First-principles data

We ran HSE06 on Ca4P2ClI (R-3m, rhombohedral) and found that its ΔH_f is -1.67 eV/atom.
When Zn2Sn3MgO6 (Cmm2, orthorhombic) is calculated with r²SCAN+D3(BJ), the calculated band gap is 0.74 eV.
When SnGeSi6 (I-4, tetragonal) is calculated with GFN1-xTB (tight binding), the cell volume per atom is 23.3 Å3/atom.
We ran r²SCANh on CrMgF5 (C2/c, monoclinic) (FM configuration) and found that its calculated band gap is 4.03 eV.
When Sn3In5 (P4/mmm, tetragonal) is calculated with PBEsol, the B_0 is 49 GPa.
We ran HSE06 on Ti4Si3O (Cmmm, orthorhombic) and found that its lowest ω_opt(Γ) (< 0 if imaginary) is -132.9 cm-1.
When C10H8Br2I2Sb2Pt (P-1) is calculated with r²SCAN+D3(BJ), the volumetric mass density is 4.131 g/cm³, the ⟨d_NN⟩ is 1.440 Å, the lattice parameter along the a axis is 4.038 Å, the unit-cell parameter b is 8.514 Å, the c-axis lattice parameter is 11.75 Å and the average distance from the I site to the atoms in its nearest-neighbour shell is 2.664 Å.
When Au5Ta (P4/mmm, tetragonal) (uniaxially strained by +1.5% along [100], zero transverse strain) is calculated with LAK, the N(E) within ~0.2 eV of E_F is 0.407 states/eV per atom.
We ran PET-OMat-S (machine-learned potential) on RuGd3O7 (Cmcm, orthorhombic) (biaxially strained by -1.5% in the (010) plane) and found that its cell volume per atom is 13.2 Å3/atom. Experiment gives unstrained RuGd3O7 (Cmcm) a volume of 13.11 Å³/atom (diffraction).
When Au3Mg2Ba (P4/mmm, tetragonal) is calculated with PET-OMat-S (machine-learned potential), the B_0 is 53 GPa.
When Cd3PbS3Se (P4/mmm) is calculated with TM, the N(E) within ~0.2 eV of E_F is 0.130 states/eV per atom.
When Br3F (Cmc21, orthorhombic) (under 2 GPa) is calculated with sX-LDA, the average electron effective mass is 0.58 mₑ.
When ZnBaSb2 (P4/nmm, tetragonal) (biaxially strained by +1.6% in the (001) plane) is calculated with HSE06, the cell volume per atom is 30.9 Å3/atom.
We ran HSE06 on aluminum diboride (AlB2) (P6/mmm, hexagonal) (uniaxially strained by +3% along [11-20], zero transverse strain) and found that its N(E) within ~0.2 eV of E_F is 0.105 states/eV per atom, its E_strain is 13.90 meV per atom and its uniaxial stress σ (positive in tension) is 17.08 GPa.
We ran PBEsol on Fe7Nb6 (R-3m, rhombohedral) (under 4 GPa) and found that its lattice parameter along the a axis is 4.774 Å, its c-axis lattice parameter is 26.16 Å, its volumetric mass density is 9.151 g/cm³, its ⟨d_NN⟩ is 2.511 Å, its distance from niobium to the closest atom in its first coordination shell is 2.586 Å and its first-shell Nb bond distance (max.) is 3.051 Å.
When CoNi3Cu2 (P3m1) (+2.4% uniaxial strain along [11-20], other dimensions held) is calculated with r2SCAN, the net magnetization is 0.61 μ_B/atom.
When Sc3Ir2Hg3 (P-62m) is calculated with vdW-DF-cx, the N(E) within ~0.2 eV of E_F is 0.653 states/eV per atom.
When ScTeCl (Pmmn, orthorhombic) is calculated with RPA@r²SCAN, the ΔH_f is -1.79 eV/atom.
We ran LDA on Mg4LaZn (Pmma) and found that its N(E) within ~0.4 eV of E_F is 0.568 states/eV per atom.
We ran PBEsol on CdAg2GeSe3Te (Cm, monoclinic) (+1% strain applied along the [100] axis) and found that its E_strain is 0.331 meV per atom and its uniaxial stress σ (positive in tension) is 0.446 GPa.
When scandium antimonide (ScSb) (P213, cubic) is calculated with PBEsol, the cell volume per atom is 22.8 Å3/atom. When ScSb (Fm-3m) is measured, the volume is 25.14 Å³/atom (diffraction).
We ran r²SCAN+rVV10 on Sn3SeTe2 (P-3m1, trigonal) and found that its ΔH_f is -0.33 eV/atom.
We ran vdW-DF2 on SnFe5 (C2/m, monoclinic) (spin-paired calculation) (remark: doubtful: it includes the strain energy of another functional's geometry) and found that its energy difference E − E(FM start) is 330.7 meV per Fe atom.
We ran SevenNet-l3i5 (machine-learned potential) on Au4In3Sb3 (P3m1) and found that its ΔH_f is -0.15 eV/atom.